Computed values

rhombohedral cadmium(II) chloride (CdCl2) (space group R-3m)
functional: vdW-DF-C09
bulk modulus: 26 GPa

VReS4, isolated sheet, uniaxially strained by +1.5% along a shortest lattice vector
functional: optB88-vdW
ionization potential: 5.63 eV

PdNi6 (space group Immm)
functional: GGA-PBE
net moment: 0.61 μB per atom

monoclinic AgCuAl2 (space group P2/m), biaxial ε∥ = -1.2%, (001) plane
functional: GGA-PBE
lowest optical phonon at the zone centre (negative if imaginary): 94.11 cm⁻¹

In3GaBi4 (space group Pmm2), +2.4% biaxial strain in the (100) plane, other dimensions held
functional: GGA-PBEsol
computed band gap: 0.00 eV

tetragonal BaSrF4 (space group P4/nmm), +1% biaxial (001) strain at constant perpendicular cell length
functional: GGA-PBEsol
lowest optical phonon at the zone centre (negative if imaginary): 62.53 cm⁻¹
mean electronic relative permittivity: 2.340
long-wavelength refractive index (mean over directions): 1.530
birefringence (extraordinary less ordinary index): -0.001

B2 nickel monoaluminide (space group Pm-3m), P = 8 GPa
functional: PET-MAD-S 1.6 (machine-learned potential)
volume: 11.2 Å³ per atom
observed: NiAl (Pm-3m) at ambient pressure: volume = 11.96 Å³/atom (diffraction)

orthorhombic K2GeWF12 (space group Cmmm), constrained to the K2SnWF12 lattice
functional: PBE0@PBE
computed band gap: 5.12 eV

HgCdSe2 (space group P3m1)
functional: HSE
computed smallest direct gap: 0.508 eV

rhombohedral CuCNTe (space group R3m)
functional: GGA-PBEsol
lowest optical phonon at the zone centre (negative if imaginary): 114.3 cm⁻¹
mean electronic relative permittivity: 5.459
long-wavelength refractive index (mean over directions): 2.337

tetragonal AlBP2 (space group P-4m2)
functional: revPBE
computed band gap: 0.88 eV

monoclinic Ga4As3P (space group Cm), -3% biaxial (001) strain at constant perpendicular cell length
functional: DFT-LDA
hole mass (harmonic mean over directions): 0.170 m_e
energy relative to the unstrained cell: 24.06 meV/atom
mean in-plane stress, positive in tension: -6.376 GPa

trigonal Ga5AlPAs5 (space group P3m1), ε_[1-100] = +0.5%, uniaxial
functional: GGA-PBE
volume: 23.3 Å³ per atom

NiPt3Si4 (space group Pm)
functional: GGA-PBE
volume: 14.6 Å³ per atom

face-centered cubic erbium metal
functional: GGA-PBEsol
remark: not the ground state
elastic constant C12: 21.20 GPa
elastic constant C44: 24.02 GPa
largest spin moment on one atom: 2.346 μB
observed: Er (hcp, P63/mmc): ordered moment = 9 μB (for Er, neutron diffraction)

cubic CsKNiF6 (space group F-43m)
functional: HSE
computed band gap: 4.24 eV